LDA predicts that SnPbGe₂Si₂ [Cm, #8] has a ΔHf of 0.19 eV per atom.
r²SCAN+D3(BJ) predicts that WMo₂ReSe₈ [Imm2, #44] has a ΔHf of -0.57 eV per atom.
MACE-MPA-0 (machine-learned potential) predicts that rock-salt LaSe [Fm3̄m, #225] has a ΔHf of -2.01 eV per atom. When it is measured, the formation enthalpy is -398.5 kJ/mol (298.15 K, derived from measured atomisation enthalpy, Knudsen effusion mass spectrometry).
PBE+D3(BJ) predicts that HfSn₃Se₈ [P2/m, #10] has a ΔHf of -0.58 eV per atom.
WC predicts that NaFeAs [P4/nmm, #129] has a ΔHf of -0.24 eV per atom.
optB88-vdW predicts that ZrPtSiGe [Pmn2₁, #31] (remark: doubtful: it includes the strain energy of another functional's geometry) has a ΔHf of -0.59 eV per atom.
r2SCAN gives Ag₂ReTcO₈ [I4̄, #82] a ΔHf of -1.32 eV per atom.
revPBE gives LaIn6 [P4/nbm] (remark: doubtful: it includes the strain energy of another functional's geometry) a ΔHf of -0.22 eV per atom.
PBE+D3(BJ) predicts that MgZnSe2 [P3m1] (remark: doubtful: it includes the strain energy of another functional's geometry) has a ΔHf of -0.92 eV per atom.
LDA predicts that Ge3Si3N8 [Pm] (remark: doubtful: it includes the strain energy of another functional's geometry) has a ΔHf of -0.95 eV per atom.
rev-vdW-DF2 predicts that In4SnPb3 [I-42m] (remark: doubtful: it includes the strain energy of another functional's geometry) has a ΔHf of 0.11 eV per atom.
r2SCAN gives Bi₄O₄TeSe [Cmmm, #65] a ΔHf of -1.02 eV per atom.
SevenNet-0 (machine-learned potential) gives Sn₂SiGeO₈ [Immm, #71] a ΔHf of -1.84 eV per atom.
PBEsol gives ZrTaNb2N4 [P3m1] a ΔHf of -1.44 eV per atom.
PET-OMat-S (machine-learned potential) predicts that Zn₄SSeTe₂ [Pm, #6] has a ΔHf of -0.59 eV per atom.
r2SCAN predicts that SnO2 [P3121] (remark: doubtful: it includes the strain energy of another functional's geometry) has a ΔHf of -1.51 eV per atom. In the lab, SnO2 (tetragonal, P42/mnm) shows a formation enthalpy of -580.7 kJ/mol, or -2.006 eV/atom (298 K).
WC gives KPbP [Imma, #74] (remark: doubtful: it includes the strain energy of another functional's geometry) a ΔHf of -0.08 eV per atom.
PBEsol gives HfSn₅C₆ [P31m, #157] a ΔHf of 0.71 eV per atom.
PBEsol gives InGaBAs₃ [P3m1, #156] a ΔHf of 0.08 eV per atom.
PBE predicts that ferroelectric LiNbO₃ (remark: doubtful: it includes the strain energy of another functional's geometry) has a ΔHf of -2.60 eV per atom. When LiNbO3 (R3c) is measured, the formation enthalpy is -1342 kJ/mol (rhombohedral, powder, 298 K, oxide melt solution calorimetry with thermochemical cycle).
PBE predicts that PdNiGeSi [Pmc2₁, #26] (remark: doubtful: it includes the strain energy of another functional's geometry) has a ΔHf of -0.35 eV per atom.
PET-OMAD-S (machine-learned potential) predicts that Pb₂Sn₂S₃Se₃ [C2/m, #12] (remark: doubtful: it includes the strain energy of another functional's geometry) has a ΔHf of -0.33 eV per atom.
PBEsol gives BaGa4Se7 [Pc] a ΔHf of -0.86 eV per atom.
r2SCAN gives SnSiO₄ [P2₁2₁2, #18] a ΔHf of -2.23 eV per atom.